We ran r²SCAN on wakefieldite (yttrium orthovanadate) and found that its crystal density is 4.24 g/cm3, its energy above the convex hull of competing phases is -204 meV atom⁻¹ and its E_coh is 6.65 eV atom⁻¹. When it is measured, the density is 4.22 g/cm³ (298 K).
We ran r2SCAN+rVV10 on orthorhombic strontium hafnate (space group Pnma) and found that its atomic volume is 13.5 A^3/atom.
We ran our DFT code (r2SCAN) on niobium-doped WS₂ with a dopant concentration of 10^20.5 cm⁻³, grown at 1100 °C and anion share 0.65 (remark: an upper limit) and found that its decimal logarithm of the compensation charge density in cm⁻³ is 12.
When tetragonal bismuth chloride oxide is calculated with HSE06, the calculated smallest direct gap is 4.10 eV. Measurements on it find a smallest direct gap of 3.5 eV (298 K, optical absorption).
We ran r2SCAN, for its lowest face on TlCu₂YP₂ (space group P3̄m1) and found that its surface energy is 0.24 J m-2 and its Φ is 3.69 eV.
We ran r²SCAN on the (110) surface plane of cesium stannate (Cs₂SnO₃) (space group Cmcm) and found that its surface energy per unit area is 0.33 J m-2.
When CaCs₃H₅ (space group P4/mmm) is calculated with r²SCAN, the calculated energy band gap is 2.98 eV.
When Al3As2P (space group Cmc21) is calculated with r²SCAN, the formation enthalpy is -0.66 eV atom⁻¹.
We ran our DFT code (LDA) on Ge(111) terminated with 2/3 CH₃ and 1/3 Cl under +1.2% strain and found that its E_graft is 0.00949 eV per site and its ionisation potential I_p is 4.64 eV.
We ran PBE on Zn₂Pt₃Ac (space group P6/mmm) and found that its net spin moment is 0.00 μ_B/atom.
When In(HCO2)2(OH) (space group I-42d) is calculated with DD-r2SCANH with spin-orbit coupling, the E_g^dir − E_g (DD-r2SCANH) is 0.06 eV.
We ran r2SCAN+rVV10 on the (110) surface plane of H-lanthanum borate and found that its surface energy per unit area is 0.80 J m-2.
When 4H-SiC:Al ([Al] = 10^16.5 cm⁻³, growth temperature 1200 °C, anion share 0.9) is calculated with our DFT code (r2SCAN), the log10 hole carrier concentration (cm-3) is 16.35 and the dopant supersaturation is -1.45 eV.
We ran r²SCAN on Rh₆SmGe₄ (space group P6̄m2) and found that its atomic volume is 15.5 A^3/atom.
We ran r²SCAN on IrInSn (space group Fddd) and found that its crystal density is 11.75 g/cm3, its energy above the convex hull of competing phases is 76 meV atom⁻¹, its E_coh is 4.48 eV atom⁻¹ and its DOS at the Fermi level is 0.38 per eV per atom.
When a Ga₂AsP region 1.13 µm thick with a doping level of 1 × 10¹⁵ cm⁻³ is calculated with VASP (mBJ), the electrical breakdown voltage is 52.3 V, the electron drift velocity at the onset of breakdown is 0.573 10⁷ cm/s and the electric field for a hole ionisation coefficient of 10⁴ cm⁻¹ is 0.468 MV/cm.
We ran r2SCAN+rVV10 on Cd₄SiSe₆ (space group Cc) and found that its atomic volume is 26.0 A^3/atom. Measurements on it find a volume of 25.83 Å³/atom (diffraction).
We ran r²SCAN on NiScP (space group P6̄m2) and found that its crystal density is 5.03 g/cm3, its energy above the convex hull of competing phases is 25 meV atom⁻¹, its E_coh is 5.28 eV atom⁻¹ and its DOS at the Fermi level is 0.46 per eV per atom.
When the (001) surface of KCu2Se2 (space group I4/mmm) is calculated with PBE, the work function φ is 2.15 eV.
We ran r2SCAN+U on Ni₂Ca₂O₅ (space group C2) and found that its maximum local magnetic moment is 0.78 Bohr magnetons, its μ_0M_s is 0.00 T and its energy advantage of parallel spin alignment over the best alternative arrangement is -10.4 meV per magnetic atom.
When PaLaO₄ (space group P4/mmm) is calculated with HSE06, the calculated energy band gap is 3.88 eV.
When Rh₃Nb₂Li₂ (space group I4/mmm) is calculated with r2SCAN+rVV10, the atomic volume is 14.8 A^3/atom.
When Si: silicon with 1 B added and 3 Si removed, in charge state −2, structure 608013 is calculated with r²SCAN, the energy relative to the starting structure is -1.86 eV.
We ran r2SCAN+rVV10 on TiOBr2 (space group C2/m) and found that its net spin moment is 0.00 μ_B/atom.
We ran an estimate of Eu²⁺'s light (r2SCAN+U ΔSCF and a learned potential's force constants) on chalcopyrite CaGeN₂ and found that its estimated Eu²⁺ Stokes shift is 0.15 eV and its estimated Eu(II) PL linewidth at room temperature is 155 meV.
When LuCo2SiC (space group Cmcm) is calculated with r²SCAN, the formation enthalpy is -0.56 eV atom⁻¹.
When Ru₅V₂HfGe₂ (space group R3̄m) is calculated with r²SCAN, the maximum local magnetic moment is 0.90 Bohr magnetons, the μ_0M_s is 0.00 T, the absolute DOS spin polarization at E_F is 0.0 % and the energy advantage of parallel spin alignment over the best alternative arrangement is -24 meV per magnetic atom.
When the (0001) surface plane of CrCa₃N₃H (space group P6₃/m) (no spin) is calculated with r2SCAN+rVV10 (remark: may be polar), the surface energy per unit area is 1.09 J m-2.
When NV⁻ in diamond with side Si+Si and back Si at (+0.5, +0.5, 0)% strain, 2.4% ¹³C and 4.7% ²⁹Si is calculated with VASP (PBE) and PyCCE, the Fermi contact hyperfine coupling a of ¹³C at C1 is 135 MHz, the nuclear-spin quantum memories per color center is 0.716, the T_2* is 1.17 µs and the T_2^Hahn is 0.422 ms.
When lutetium oxychloride (LuOCl) (space group R3̄m) is calculated with r2SCAN+rVV10, the crystal density is 6.93 g/cm3, the energy above the convex hull of competing phases is -114 meV atom⁻¹ and the E_coh is 6.37 eV atom⁻¹.
We ran r²SCAN on Al₂Sr₂O₅ (space group Ima2) and found that its formation enthalpy is -3.21 eV atom⁻¹.
We ran r²SCAN on YCaSi₄N₇ (space group P6₃) and found that its calculated energy band gap is 3.65 eV.